Ta₄Au (Fmmm, no. 69), +0.8% biaxial strain parallel to (001) by r²SCAN => unit-cell parameter a 3.474 Å, lattice parameter b 4.605 Å, length of lattice vector c 22.52 Å, calculated density 16.97 g/cm3, mean NN distance 2.824 Å, min. Au–1NN distance 2.849 Å
Rb₅AuO₂Se (P4/mmm, no. 123) by WC => calculated direct band gap 1.469 eV
Ba₃Mg₂Cu₂As₄ (P3̄m1, no. 164) by HSE => calculated direct band gap 1.256 eV
C18H14N2S4 (P21/c), +1% biaxial strain in the (100) plane by r2SCAN+D3(BJ) => average volume per atom 11.1 A^3/atom [experiment: unstrained C18H14N2S4 (P21/c): volume 11.28 Å³/atom (295 K, diffraction)]